Simulation summary

| Formula | Symmetry | System | Method | Result | measured |
|---|---|---|---|---|---|
| zinc-blende BeSe | F-43m | - | PBEsol | ρ_calc 4.315 g/cm³; average nearest-neighbor distance ⟨dNN⟩ 2.224 Å; length of lattice vector a 5.135 Å; ⟨dNN⟩ (Se site, 4-fold coordination) 2.224 Å | density 4.315 g/cm³ (sphalerite), a = 5.139 Å (sphalerite, 298 K) |
| RuKCsF6 | F-43m, No. 216 | - | LDA | ρ_calc 4.363 g/cm³; average nearest-neighbor distance ⟨dNN⟩ 2.147 Å; length of lattice vector a 8.384 Å; ⟨dNN⟩ (Ru site, 6-fold coordination) 1.912 Å | - |
| B2 IrAl | Pm-3m | - | PBE | ρ_calc 13.27 g/cm³; average nearest-neighbor distance ⟨dNN⟩ 2.612 Å; length of lattice vector a 3.016 Å; ⟨dNN⟩ (Ir site, 8-fold coordination) 2.612 Å | density 13.709 g/cm³ (X-ray), a = 2.983 Å (CsCl type) |
| TiO2 | P42/nmc | at 6 GPa | r2SCAN | ρ_calc 4.662 g/cm³; average nearest-neighbor distance ⟨dNN⟩ 1.882 Å; shortest distance between titanium and a neighbouring atom 1.882 Å | TiO2 (phase not stated) at ambient pressure: density 4.26 g/cm³ |
| Nb2TaC3 | Immm, No. 71 | - | PBE | ρ_calc 9.927 g/cm³; average nearest-neighbor distance ⟨dNN⟩ 2.232 Å; length of lattice vector a 3.168 Å; b-axis length 4.473 Å; c-axis length 9.509 Å; ⟨dNN⟩ (Nb site, 6-fold coordination) 2.244 Å | - |
| cubic perovskite calcium metastannate | Pm-3m, No. 221 | - | PBE | ρ_calc 5.107 g/cm³; average nearest-neighbor distance ⟨dNN⟩ 2.202 Å; length of lattice vector a 4.066 Å; ⟨dNN⟩ (Sn site, 6-fold coordination) 2.033 Å | a = 3.945 Å (diffraction); CaSnO3 (perovskite type, Pnma): density 5.572 g/cm³ (X-ray cell volume) |
| NiS | P42/mmc | - | PBEsol | ρ_calc 4.931 g/cm³; average nearest-neighbor distance ⟨dNN⟩ 2.170 Å; length of lattice vector a 3.276 Å; c-axis length 5.695 Å; ⟨dNN⟩ (S site, 4-fold coordination) 2.170 Å | NiS (phase not stated): density 5500 kg/m³ |
| PbCdS2 | P-6m2 | - | r2SCAN+rVV10 | ρ_calc 5.098 g/cm³; average nearest-neighbor distance ⟨dNN⟩ 2.578 Å; length of lattice vector a 4.169 Å; c-axis length 16.61 Å; d_avg (S site to first-shell neighbours) 2.622 Å | - |
| Sc3NiC4 | Immm | - | PBEsol | ρ_calc 4.624 g/cm³; average nearest-neighbor distance ⟨dNN⟩ 1.862 Å; length of lattice vector a 3.413 Å; b-axis length 4.326 Å; c-axis length 11.75 Å; ⟨dNN⟩ (Ni site, 4-fold coordination) 2.039 Å | a = 3.411, b = 4.391, c = 11.923 Å (single crystal, single-crystal X-ray diffraction, on the paper's own axes) |
| Sr2ZrHfO6 | Fm-3m | - | r2SCAN | ρ_calc 6.385 g/cm³; length of lattice vector a 8.256 Å | - |
| SnCaS3 | R3m, No. 160 | - | PBE | ρ_calc 3.647 g/cm³; average nearest-neighbor distance ⟨dNN⟩ 2.677 Å; length of lattice vector a 3.957 Å; c-axis length 25.69 Å; ⟨dNN⟩ (Ca site, 6-fold coordination) 2.868 Å | - |
| MgPbO3 | Pm-3m | - | PBEsol | ρ_calc 6.418 g/cm³; average nearest-neighbor distance ⟨dNN⟩ 2.256 Å; length of lattice vector a 4.166 Å; ⟨dNN⟩ (Mg site, 12-fold coordination) 2.946 Å | - |
| ordered Sc0.6In0.2Al0.2N | Cm, No. 8 | - | PBEsol | ρ_calc 5.284 g/cm³; average nearest-neighbor distance ⟨dNN⟩ 2.159 Å; length of lattice vector a 10.42 Å; b-axis length 3.137 Å; c-axis length 7.644 Å; β angle of the conventional unit cell 119.3 degrees | - |
| Ba2HfTiO6 | Fm-3m | - | PBE | ρ_calc 7.143 g/cm³; average nearest-neighbor distance ⟨dNN⟩ 2.194 Å; length of lattice vector a 8.219 Å; ⟨dNN⟩ (Hf site, 6-fold coordination) 2.107 Å | - |
| PbAl2ZrO6 | P4/mmm | - | PBEsol | ρ_calc 7.369 g/cm³; average nearest-neighbor distance ⟨dNN⟩ 1.983 Å; length of lattice vector a 3.684 Å; c-axis length 7.443 Å; ⟨dNN⟩ (Pb site, 12-fold coordination) 2.744 Å | - |
| Lu2BiAlO6 | I4/m | - | PBEsol | ρ_calc 9.038 g/cm³; average nearest-neighbor distance ⟨dNN⟩ 1.994 Å; length of lattice vector a 5.634 Å; c-axis length 7.894 Å; ⟨dNN⟩ (Bi site, 6-fold coordination) 2.272 Å | - |